Q: What does rSCAN give for Ba$_{3}$SrHf$_{2}$O$_{8}$ [Amm2] (remark: doubtful: it includes the strain energy of another functional's geometry)?
A: The formation energy is -3.40 eV/atom.

Task: estimate the PBE+U result for Gd3Pd7P4 [C2/m].
Answer: formation energy -0.98 eV/atom

Task: estimate the SevenNet-0 (machine-learned potential) result for Sn$_{4}$C$_{3}$Ge [P$\bar{4}$3m].
Answer: formation energy 0.79 eV/atom

Task: estimate the DFT-r2SCAN result for Hf$_{3}$WO$_{8}$ [C222].
Answer: formation energy -3.25 eV/atom

Task: estimate the DFT-r2SCAN result for CoPt$_{2}$NiSi$_{4}$ [Pm].
Answer: formation energy -0.60 eV/atom

Q: What does DFT-PBE give for ScAs [P6$_{3}$/mmc] (started as wurtzite) (remark: doubtful: it includes the strain energy of another functional's geometry)?
A: The formation energy is -1.15 eV/atom.
Measurements on ScAs (Fm-3m) find a formation enthalpy of -268 kJ/mol (298 K, thermochemical tables).

Task: estimate the DFT (LDA) result for MoAsBr [P$\bar{6}$m2].
Answer: formation energy -0.10 eV/atom

Q: What does DFT (LDA) give for HfVO4 [Pmn21] (remark: doubtful: it includes the strain energy of another functional's geometry)?
A: The formation energy is -3.21 eV/atom.

Task: estimate the MACE-MPA-0 (machine-learned potential) result for ZrTi3TaN5 [I4mm].
Answer: formation energy -1.58 eV/atom

Task: estimate the DFT-PBE result for K3Cl2Br [Immm].
Answer: formation energy -1.93 eV/atom

Task: estimate the rev-vdW-DF2 result for Y$_{2}$Sc$_{3}$GaN$_{6}$ [Cm] (remark: doubtful: it includes the strain energy of another functional's geometry).
Answer: formation energy -1.66 eV/atom

Task: estimate the PBE+D3(BJ) result for Al$_{2}$SeS [P$\bar{6}$m2].
Answer: formation energy -0.78 eV/atom

Task: estimate the DFT (LDA) result for Ge2SeTe [P4/mmm] (remark: doubtful: it includes the strain energy of another functional's geometry).
Answer: formation energy -0.11 eV/atom

Task: estimate the PET-OMAD-S (machine-learned potential) result for Cs2CuAlI6 [P4/mmm].
Answer: formation energy -0.97 eV/atom

Q: What does DFT-PBEsol give for IrNiGeSi [Pm]?
A: The formation energy is -0.51 eV/atom.

Task: estimate the rev-vdW-DF2 result for Cd2Pb2S3Se [P3m1].
Answer: formation energy -0.57 eV/atom

Q: What does PBE+D3 give for Zn2STe [P3m1] (remark: doubtful: it includes the strain energy of another functional's geometry)?
A: The formation energy is -0.57 eV/atom.

Task: estimate the rev-vdW-DF2 result for Hf$_{2}$ZrTiSi$_{4}$ [Pm] (remark: doubtful: it includes the strain energy of another functional's geometry).
Answer: formation energy -0.82 eV/atom

Task: estimate the PET-OMat-S (machine-learned potential) result for Cd$_{5}$ZnS$_{3}$Se$_{3}$ [P3m1].
Answer: formation energy -0.63 eV/atom

Q: What does DFT-PBEsol give for Zn$_{2}$HfSnO$_{6}$ [P2$_{1}$/c]?
A: The formation energy is -2.14 eV/atom.

Task: estimate the DFT-r2SCAN result for Cd3Se2Te [P3m1].
Answer: formation energy -0.68 eV/atom

Task: estimate the DFT (LDA) result for WMoS$_{3}$Se [P3m1] (remark: doubtful: it includes the strain energy of another functional's geometry).
Answer: formation energy -1.08 eV/atom

Task: estimate the PBE+U result for Eu2Cu12Zn3Ga2 [R-3m].
Answer: formation energy -0.09 eV/atom

Q: What does DFT-PBEsol give for Y2TlP3 [P-6m2]?
A: The formation energy is -0.80 eV/atom.

Q: What does DFT-PBE give for Ir$_{5}$CoSi$_{2}$Ge [Pm] (remark: doubtful: it includes the strain energy of another functional's geometry)?
A: The formation energy is -0.22 eV/atom.

Task: estimate the DFT (LDA) result for Hf$_{2}$TiO$_{6}$ [Immm] (remark: doubtful: it includes the strain energy of another functional's geometry).
Answer: formation energy -3.67 eV/atom

Task: estimate the vdW-DF result for NbWIr2O8 [Pm].
Answer: formation energy -1.68 eV/atom

Task: estimate the SevenNet-0 (machine-learned potential) result for Mo4N3 [I4/mmm].
Answer: formation energy -0.35 eV/atom

Q: What does DFT-r2SCAN give for ZrTi$_{2}$CrC$_{4}$ [C2/m] (remark: doubtful: it includes the strain energy of another functional's geometry)?
A: The formation energy is -0.66 eV/atom.

Task: estimate the DFT (LDA) result for SnGe$_{2}$SiO$_{8}$ [Cmm2].
Answer: formation energy -2.22 eV/atom

Q: What does MACE-MPA-0 (machine-learned potential) give for SiGe [P3m1]?
A: The formation energy is 0.01 eV/atom.

Task: estimate the PET-MAD-S 1.6 (machine-learned potential) result for TiP$_{2}$S$_{6}$ [Fdd2].
Answer: formation energy -0.74 eV/atom